HAuO2 [Pmn21, no. 31]; DFT-LDA (remark: doubtful: the cell's symmetry or starting geometry may have kept it from a lower structure); density of states within about 0.2 eV of the Fermi level 0.386 states/eV per atom
silver aluminum ditelluride (AgAlTe2) [R-3m, no. 166]; DFT (PBE); density of states within about 0.2 eV of the Fermi level 0.355 states/eV per atom; mean Fermi velocity 5.104 10⁵ m/s
Ge3C [P3m1, no. 156]; DFT (PBEsol); density of states within about 0.2 eV of the Fermi level 0.187 states/eV per atom
1T-platinum ditelluride, biaxially strained by +2% in the (10-10) plane, cell otherwise fixed; rev-vdW-DF2; density of states within about 0.2 eV of the Fermi level 0.418 states/eV per atom; energy relative to the unstrained cell 7.897 meV/atom; mean in-plane stress, positive in tension 2.255 GPa
NiFeSbBr [P3m1, no. 156]; DFT (PBEsol); density of states within about 0.2 eV of the Fermi level 1.274 states/eV per atom; mean Fermi velocity 1.765 10⁵ m/s; spin polarisation near the Fermi level -65.26 %; largest spin moment on one atom 2.069 μB
AlInCoRu [P4mm, no. 99]; revPBE; density of states within about 0.2 eV of the Fermi level 0.730 states/eV per atom; mean Fermi velocity 2.974 10⁵ m/s
NiPdGeSi [Pmm2, no. 25], at p = 3 GPa; DFT (PBE); density of states within about 0.2 eV of the Fermi level 0.310 states/eV per atom; mean Fermi velocity 6.149 10⁵ m/s
ordered HfS0.5Se0.5Te [P3m1, no. 156]; DFT-LDA (remark: doubtful); density of states within about 0.2 eV of the Fermi level 0.392 states/eV per atom
WNbS2Se2 [P-6m2, no. 187], +1.5% [11-20] uniaxial strain; GFN1-xTB (tight binding); density of states within about 0.2 eV of the Fermi level 0.760 states/eV per atom; energy relative to the unstrained cell 0.024 meV/atom; uniaxial stress, positive in tension 0.959 GPa
InTlSSe [P4/mmm, no. 123], at p = 2 GPa; DFT (PBEsol); density of states within about 0.2 eV of the Fermi level 0.456 states/eV per atom; mean Fermi velocity 7.823 10⁵ m/s
VWSe4, sheet, on the lattice of NbWSe4; DFT (PBEsol); density of states within about 0.2 eV of the Fermi level 0.625 states/eV per atom
TaTiBa2O6 [P4/mmm, no. 123]; DFT (PBEsol); density of states within about 0.2 eV of the Fermi level 0.212 states/eV per atom; shear modulus (Hill average) 110.0 GPa; Young's modulus (Hill average) 274.7 GPa; elastic constant C11 354.3 GPa; elastic constant C12 105.9 GPa; elastic constant C13 99.89 GPa
Sn2CS2 [I4/mmm, no. 139]; LAK; density of states within about 0.2 eV of the Fermi level 0.254 states/eV per atom
PtCeSi2 [Cmcm, no. 63]; DFT-LDA; density of states within about 0.2 eV of the Fermi level 1.472 states/eV per atom; spin polarisation near the Fermi level 28.31 %; largest spin moment on one atom 0.167 μB; vs observed: ordered moment = 0.45 μB (for Ce, averaged over a spin-density wave, at 0.3 K, by neutron diffraction, on a polycrystal)
MoLiKCl6 [F-43m, no. 216]; DFT (PBE); density of states within about 0.2 eV of the Fermi level 0.502 states/eV per atom; spin polarisation near the Fermi level 100 %; largest spin moment on one atom 1.890 μB
Al2LaCsGe2 [Pmm2, no. 25], under biaxial strain of +2.4% in the (001) plane; DFT (PBEsol); density of states within about 0.2 eV of the Fermi level 0.583 states/eV per atom
CoMn [R-3m]; revPBE; density of states within about 0.2 eV of the Fermi level 1.536 states/eV per atom; mean Fermi velocity 2.923 10⁵ m/s; spin polarisation near the Fermi level 8.93 %; largest spin moment on one atom 0.663 μB
BaCaPd4P4 [I4/mmm]; DFT (r2SCAN); density of states within about 0.2 eV of the Fermi level 0.302 states/eV per atom
trigonal GST-124; DFT (r2SCAN) (remark: doubtful); density of states within about 0.2 eV of the Fermi level 0.300 states/eV per atom
MoSi4C5 [P3m1]; WC; density of states within about 0.2 eV of the Fermi level 0.154 states/eV per atom
GaBAs2 [P3m1, no. 156]; LDA+SOC; density of states within about 0.2 eV of the Fermi level 0.055 states/eV per atom
ZrTi2VSi4 [Pmmm], at 10 GPa; DFT (r2SCAN); density of states within about 0.2 eV of the Fermi level 0.496 states/eV per atom
CuSnO2, 2D form, uniaxial strain ε_xx = +1.6%, x ∥ shortest lattice vector; PW91 (remark: doubtful); density of states within about 0.2 eV of the Fermi level 0.241 states/eV per atom
Al3BP3Sb [P3m1, no. 156]; DFT (PBEsol); density of states within about 0.2 eV of the Fermi level 0.162 states/eV per atom